First-principles data

When bismuthinite (Bi2S3) (space group Pnma) is calculated with r2SCAN + SOC, the r²SCAN bandgap including SOC is 1.14 eV. Measurements on it find a band gap of 1.3 eV (orthorhombic).
When MgGeTeO6 (space group P-31c, No. 163) is calculated with r2SCAN + SOC, the r²SCAN bandgap including SOC is 3.55 eV.
We ran r2SCAN + SOC on the bismuth niobium oxide BiNbO4 (space group I4_1/a, No. 88) and found that its r²SCAN bandgap including SOC is 2.96 eV. Experimentally, BiNbO4 (phase not stated) has a band gap of 3.5 eV.
We ran r2SCAN + SOC on the indium gallium telluride InGaTe3 (space group P2_1/c, No. 14) and found that its r²SCAN bandgap including SOC is 0.67 eV.
We ran r2SCAN + SOC on RhSeCl (space group P3m1, No. 156) and found that its r²SCAN bandgap including SOC is 1.36 eV. As measured, RhSeCl (P63mc) has a band gap of 1.4 eV (powder, 295 K, transmission EELS onset).
When the cesium potassium thallium bromide Cs2KTl3Br6 (space group C2/m, No. 12) is calculated with r2SCAN + SOC, the r²SCAN bandgap including SOC is 3.39 eV.
When RbTaSBr4 (space group C2, No. 5) is calculated with r2SCAN + SOC, the r²SCAN bandgap including SOC is 2.19 eV.
We ran r2SCAN + SOC on C2H4N4 (space group Cc) and found that its r²SCAN bandgap including SOC is 5.65 eV.